Simulation summary

Task: estimate the TPSS result for Cs2InCl5 (P4/mmm) (+0.5% uniaxial strain along [100]).
Answer: theoretical direct band gap 3.359 eV

Task: estimate the evGW0@r²SCAN result for AuSbTe (No. 15).
Answer: theoretical direct band gap 0.982 eV

Task: estimate the GGA-PBEsol result for Co4Ga (No. 87) (-2.4% isotropic strain within the (001) plane).
Answer: mean density of states in a window of roughly ±0.2 eV centred on EF 1.317 states/eV per atom, near-EF spin polarization -64.38 %, largest local magnetic moment (spin contribution) 1.311 μ_B, magnetocrystalline anisotropy energy E_MCA (positive favors an easy axis) 0.136 meV/atom, MAE density (easy axis if positive) 2.043 MJ/m³ and local orbital moment on the most magnetic species 0.068 μ_B

Task: estimate the HISS result for Ru3Ti (No. 221).
Answer: V/N 13.6 A^3/atom

Q: What does r²SCAN give for PbHgZnTe3 (I4mm) (at 1 GPa)?
A: The cell parameter a is 4.350 angstrom, the c-axis length is 18.08 angstrom, the crystallographic density Dx is 8.307 g cm⁻³, the mean distance to the closest neighbouring atom is 2.910 angstrom, the shortest Te–neighbor distance in the first coordination shell is 2.764 angstrom and the longest Te–neighbour distance in the first coordination sphere is 3.227 angstrom.

As measured, unstrained Ni (fcc, Fm-3m) has a saturation moment per atom of 0.61 μB.
Q: What does LDA (VWN) give for Ni (Fm-3m) (+1% biaxial strain in the (110) plane)?
A: The net magnetization is 0.59 Bohr magnetons per atom.

Task: estimate the GGA-PBEsol result for MnNbTa (No. 74) (FM ordering).
Answer: V/N 15.5 A^3/atom

Q: What does r²SCAN give for EuLaNi2O6 (No. 123)?
A: The net magnetization is 0.80 Bohr magnetons per atom.

Q: What does HSEsol give for Cl4GaHg (No. 2)?
A: The theoretical band gap is 3.61 eV.

Q: What does OFR2 give for Ag2Ca3Ga (No. 123) (-2% isotropic strain within the (100) plane)?
A: The mean density of states in a window of roughly ±0.2 eV centred on EF is 0.609 states/eV per atom.

Q: What does PET-MAD-S 1.6 (machine-learned potential) give for ordered CdSe0.75Te0.25 (No. 160)?
A: The V/N is 30.4 A^3/atom.

In the lab, Mo2S4V (C2/m) shows a volume of 16.03 Å³/atom (diffraction).
Task: estimate the MS-PBEl result for Mo2S4V (No. 12).
Answer: V/N 16.6 A^3/atom

Q: What does r²SCAN give for BInLi2S4 (No. 82)?
A: The V/N is 18.8 A^3/atom.

Task: estimate the HSE result for Te4Ti3 (No. 176).
Answer: mean density of states in a window of roughly ±0.4 eV centred on EF 0.435 states/eV per atom

In the lab, unstrained In2O3 (R-3c) shows a volume of 12.61 Å³/atom (diffraction).
Q: What does PET-MAD-S 1.6 (machine-learned potential) give for In2O3 (No. 36) (-3% isotropic strain within the (001) plane)?
A: The V/N is 18.2 A^3/atom.

Q: What does LDA give for ZrFeCoGa (F-43m)?
A: The formation energy from the elements is -0.48 eV/atom.